## Cr₄Si₃ (chromium silicide) [P3̄1m, trigonal]
r2SCAN meta-GGA results
formation energy: -0.12 eV per atom

## CaTi₂Te₅ (calcium titanium telluride) [P4/mmm, tetragonal]
r2SCAN meta-GGA results
remark: the magnetic order is undecided
net magnetic moment: 0.28 μB per atom

## As3F [P-3]
r²SCAN+rVV10 results
formation energy: -0.73 eV per atom

## Ag2Cu2O3 [I41/amd]
r²SCAN+U results
density: 6.99 g/cm³
energy above competing phases: -1 meV/atom

## Ni₅Pd₁₀B₂ (nickel palladium boride) [I4/m, tetragonal]
r2SCAN meta-GGA results
density: 10.31 g/cm³
cohesive energy: 4.58 eV/atom

## RbLiC₂ (rubidium lithium carbide) [P4/nmm, tetragonal]
HSE06 hybrid DFT results
calculated band gap: 5.27 eV

## Y2TiSnO6 [P21/m]
r²SCAN+rVV10 results
density: 5.25 g/cm³
energy above competing phases: 55 meV/atom
cohesive energy: 6.71 eV/atom

## Be₄P₂S [P4₂/nmc, tetragonal]
r²SCAN+rVV10 results
density: 2.29 g/cm³
energy above competing phases: 12 meV/atom
cohesive energy: 4.25 eV/atom

## Al₂NiTc₂Cr₄B₆ [Cmmm, orthorhombic]
DFT (PBEsol) results
calculated band gap: 0.00 eV

## C15 Ni₂Ca [Fd3̄m, cubic]
r2SCAN meta-GGA results
density: 5.80 g/cm³
energy above competing phases: -4 meV/atom
cohesive energy: 3.92 eV/atom
states at Fermi level: 0.74 per eV per atom

## Y₄CoSi₂ (yttrium cobalt silicide) [C2, monoclinic]
r2SCAN meta-GGA results
net magnetic moment: 0.00 μB per atom

## simple hexagonal tin, spin-unpolarized
r²SCAN+U+rVV10 results
volume: 27.0 Å³ per atom
expt.: Sn (I41/amd): volume = 27.05 Å³/atom (diffraction)